Computed values

| Crystal | Symmetry | Case | Functional | Remark | Cell volume per atom [Å3/atom] | experiment |
|---|---|---|---|---|---|---|
| BiAgSTe | R3m, rhombohedral | - | r²SCAN | - | 25.8 | - |
| ZnSc2ZrN4 | I-4 | - | GGA-PBEsol | - | 13.8 | - |
| Sc2CuO | R3m, rhombohedral | - | SevenNet-0 (machine-learned potential) | - | 13.9 | - |
| VRh | Cmmm | +1.5% biaxial strain in the (100) plane | r²SCAN | - | 13.6 | unstrained VRh (P4/mmm): volume 13.58 Å³/atom (diffraction) |
| anatase-type ZrO2 | - | - | GGA-PBEsol | - | 14.2 | ZrO2 (P21/c): volume 11.70 Å³/atom (diffraction) |
| CdBe4SSe4 | Imm2, orthorhombic | - | GGA-PBEsol | - | 18.2 | - |
| AuSrSF | P4/nmm, tetragonal | - | PET-MAD-S 1.6 (machine-learned potential) | - | 19.1 | - |
| CuAg2Nb | P4/mmm, tetragonal | - | SOGGA | doubtful | 15.8 | - |
| Al2Pt3La | P6/mmm, hexagonal | - | r²SCAN | - | 18.1 | - |
| Al2Ga3In2Sb7 | R3m, rhombohedral | - | PET-MAD-S 1.6 (machine-learned potential) | - | 30.8 | - |
| AlNiTa4 | I422, tetragonal | - | MACE-MPA-0 (machine-learned potential) | - | 16.5 | - |
| NiPdMg2 | P4/mmm, tetragonal | - | PET-OMat-S (machine-learned potential) | - | 15.1 | - |
| Hg2Cd2BeSe5 | I-4m2, tetragonal | - | PET-OMat-S (machine-learned potential) | - | 27.4 | - |
| ZnCoFe2 | P4mm, tetragonal | - | r²SCAN | - | 11.9 | - |
| CuLa3Ge3 | Imm2, orthorhombic | - | GGA-PBEsol | - | 24.0 | - |
| BiAuKCs | Ama2, orthorhombic | - | LDA | - | 35.9 | - |
| Pt2Nb | I4/mmm, tetragonal | - | optB86b-vdW | - | 16.2 | Pt2Nb (Immm): volume 15.60 Å³/atom (diffraction) |
| AuInSe2 | R3m | - | LAK | - | 24.8 | - |
| YRb3Cl6 | R-3, rhombohedral | - | HSE | - | 36.3 | - |
| AlGaInN3 | P3m1, trigonal | pressure: 10 GPa | r²SCAN | - | 11.8 | - |
| MgCu2GeTe2Se2 | Fmm2 | - | LDA | - | 24.3 | - |
| CsSnH | Ama2 | - | HSE | - | 34.7 | - |
| FeMn2Ge | F-43m, cubic | - | PET-OMat-S (machine-learned potential) | - | 11.6 | - |
| In2Pd | Fm-3m, cubic | - | GGA-PBEsol | - | 21.4 | - |